First-principles data

r²SCAN predicts that GdFe4Al8 in I4/mmm has an imaginary part of the dielectric constant due to interband transitions at 0.5 eV of 61, an imaginary part of the dielectric constant due to interband transitions at 0.75 eV of 35, an imaginary part of the dielectric constant due to interband transitions at 1 eV of 35, an imaginary part of the dielectric constant due to interband transitions at 1.25 eV of 30, an imaginary part of the dielectric constant due to interband transitions at 1.5 eV of 20 and an imaginary part of the dielectric constant due to interband transitions at 2 eV of 17.

r²SCAN+rVV10 predicts that C8H21O4PS in P-1, No. 2 has a mean atomic volume of 8.3 Å3/atom.

r²SCAN+rVV10 gives CaGaBi2 in P4/mmm, No. 123 a plasma frequency ω_p of 6.65 eV, a v_F,rms of 11.1 ×10⁵ m/s, a ρ_0λ product of 13.1 ×10⁻¹⁶ Ω m², a minimum plasma frequency of 4.21 eV, a largest intraband plasma frequency of 7.58 eV and an electrical resistivity times electron mean free path (ρ·λ) for transport along the best axis of 10.6 ×10⁻¹⁶ Ω m².

In the lab, LaCr2Al20 (Fd-3m) shows a volume of 16.75 Å³/atom (293 K, diffraction). r²SCAN gives LaCr2Al20 in Fd-3m, No. 227 a mean atomic volume of 16.4 Å3/atom.

r²SCAN gives Sr2PdGe in Amm2, No. 38 an average Bader charge of Sr of 1.31 e, an average Bader charge of Pd of -1.35 e and an average Bader charge of Ge of -1.27 e.

r²SCAN predicts that CaLaPdSi3 in Fmmm, No. 69 has a bulk modulus B of 87 GPa.

r²SCAN gives La2Pd6Zn in P-3m1, No. 164 an average Bader charge of La of 1.57 e, an average Bader charge of Pd of -0.57 e and an average Bader charge of Zn of 0.27 e.

r²SCAN+rVV10 gives C2H2AgN7O4 in P2_12_12_1, No. 19 a valence band DOS mass of 7.3 m_e, an effective valence band density of states (300 K) of 5e+20 per cm³ and an E(VB) − E(VB−1) of 0.00 eV.

r²SCAN+rVV10 predicts that C22H28Br2N4O2PtS2 in P-1, No. 2 has a Pt–S nearest-neighbor distance of 2.31 Å and a H–Br nearest-neighbor distance of 2.38 Å.

r²SCAN+rVV10 gives C15H16AgN3O3S in P-1 a main component V_zz of the EFG tensor at Ag of 18.1 ×10²¹ V/m², a η_Q(Ag) of 0.64, a main component V_zz of the EFG tensor at S of -20.1 ×10²¹ V/m², a η_Q(S) of 0.81, a magnitude of e²qQ/h at the S site of 33.7 MHz and a highest NQR transition frequency for S of 18.6 MHz.

r²SCAN gives ScTiSb in I4/mmm a maximum ρλ over the transport axes of 36.7 ×10⁻¹⁶ Ω m².

r²SCAN predicts that Mg2Ag5Ga5 in C2/m, No. 12 has a L* value of 90, a color coordinate a* of 0.00, a yellowness (b*) of 1 and a C* value in CIELAB color space of 1.

r²SCAN shifted to the HSE06 gap predicts that ZnAlF5 in C2/c, No. 15 has an E_onset (direct absorption, α = 1/μm) of 8.74 eV, a calculated absorption onset energy minus bandgap of 0.71 eV, an E_onset (direct absorption, α = 10/μm) of 9.29 eV, a direct absorption coefficient at 589 nm of 0.00 per μm and a photovoltaic efficiency limit of a 0.5 μm film from direct optical transitions of 0.0 %.

r²SCAN predicts that Y2Ag5 in Ibam has a real part of the dielectric constant at a wavelength of 633 nm of -7.2 and an imaginary relative permittivity (2nk) at 633 nm of 11.

r²SCAN gives Hf3Au2Al4 in C2/m, No. 12 a 450 nm reflectance of 47 %, a 550 nm reflectance of 49 %, a 633 nm reflectance of 52 % and a 650 nm reflectance of 52 %.

r²SCAN predicts that ErCuIn in P-62m has a 450 nm reflectance of 50 %, a 550 nm reflectance of 55 %, a 633 nm reflectance of 54 % and a 650 nm reflectance of 56 %.